* silver(I) dicyanamide in #62: PBEsol volume 15.2 Å³/atom [observed: volume 14.53 Å³/atom (diffraction)]